Calculated properties

compound	space group	theory	result	lab value
Bi2MgO4	P2_1/c	HSE06	calculated smallest direct band-gap energy Eg,dir 3.66 eV	-
AlC4NSi4	Pmc2_1	HSE06	calculated smallest direct band-gap energy Eg,dir 3.80 eV	-
HfRaSe3	Pnma	r2SCAN	calculated smallest direct band-gap energy Eg,dir 0.44 eV	-
Ac6O5I6	Pmm2	HSE06	calculated smallest direct band-gap energy Eg,dir 1.56 eV; calculated band gap in the presence of spin-orbit coupling 1.02 eV	-
CaO5Ti2	Pnma	HSE06	calculated smallest direct band-gap energy Eg,dir 4.58 eV; ρ 3.75 g/cc; decomposition energy (negative if stable) 36 meV per atom	-
AgCu3Te4Ti	P-43m	r2SCANh	calculated smallest direct band-gap energy Eg,dir 1.74 eV; calculated band gap in the presence of spin-orbit coupling 1.68 eV; ρ 6.15 g/cc	-
B3BrS4	P3_121	HSE06	calculated smallest direct band-gap energy Eg,dir 3.96 eV; calculated band gap in the presence of spin-orbit coupling 3.96 eV	-
BeF4Hg2	P2/c	HSE06	calculated smallest direct band-gap energy Eg,dir 3.39 eV; calculated band gap in the presence of spin-orbit coupling 2.94 eV	-
HfO2Se4W2	P-3m1	HSE06	calculated smallest direct band-gap energy Eg,dir 2.12 eV; calculated band gap in the presence of spin-orbit coupling 1.64 eV	-
S4Te2W3	C2	HSE06	calculated smallest direct band-gap energy Eg,dir 1.61 eV	-
Bi6O20P4Pb	P-1	r2SCAN	calculated smallest direct band-gap energy Eg,dir 4.05 eV	-
chromic arsenite (CrAsO3)	Pnma	r2SCAN+U	calculated smallest direct band-gap energy Eg,dir 1.58 eV	-
Mg2RuF6	P42/mnm	HSE06	calculated smallest direct band-gap energy Eg,dir 4.12 eV; calculated band gap in the presence of spin-orbit coupling 3.98 eV	-
Fe3H22Mn8	P-43m	HSE06	calculated smallest direct band-gap energy Eg,dir 2.22 eV	-
Bi12O24RuTeY2	R3	HSE06	calculated smallest direct band-gap energy Eg,dir 1.93 eV; calculated band gap in the presence of spin-orbit coupling 1.59 eV	-
AsLiPtS2	P2_1	HSE06	calculated smallest direct band-gap energy Eg,dir 2.74 eV	-
MoNa3O5	P4_2/ncm	r2SCAN+U	calculated smallest direct band-gap energy Eg,dir 1.82 eV	-
BaPbTe2	I4_1/amd	HSE06	calculated smallest direct band-gap energy Eg,dir 2.13 eV; calculated band gap in the presence of spin-orbit coupling 1.21 eV	-
Ba2BiNbO6	Cmc2_1	r2SCAN	calculated smallest direct band-gap energy Eg,dir 3.30 eV	Ba2BiNbO6 (double perovskite, R-3): smallest direct gap = 3.24 eV (film, UV-vis transmission and reflection)
AlOs2Ta	Fm-3m	HSE06	calculated smallest direct band-gap energy Eg,dir 0.93 eV; calculated band gap in the presence of spin-orbit coupling 0.19 eV	-
Na16Si7O20(O2)2	P1	HSE06	calculated smallest direct band-gap energy Eg,dir 4.15 eV; ρ 2.51 g/cc; decomposition energy (negative if stable) 74 meV per atom	-
NaBiSe2	Fd-3m	HSE06	calculated smallest direct band-gap energy Eg,dir 2.18 eV	-
gallium monosulfide (GaS)	P-62c	HSE06	calculated smallest direct band-gap energy Eg,dir 2.78 eV	GaS (P63/mmc): smallest direct gap = 2.92 eV (modulated reflectance at room temperature)
BaNbO6RbZr	P4/nmm	HSE06	calculated smallest direct band-gap energy Eg,dir 3.74 eV	-